Nb4ZrSe9Te in P3m1, #156; PBE+rVV10L (remark: doubtful: it includes the strain energy of another functional's geometry); formation energy: -0.9 eV/atom
1T-hafnium diselenide in P-3m1, #164; LDA (remark: doubtful: the gap is so narrow that the bands may be crossed or inverted); calculated band gap: 0.0 eV; vs experimental value: band gap = 1.24 eV (300 K, transmittance and thermoreflectance)
RuAl2 in I4/mmm, #139, uniaxial strain ∥ [100]: -0.5%; GGA-PBE; lowest optical phonon at the zone centre (negative if imaginary): 245.1 cm⁻¹
NaCrSiO4 in P213; PBE+U; calculated gap between filled and empty bands at the mesh's k-points, which can be wider than the band gap (0 if under 0.1 eV): 1.94 eV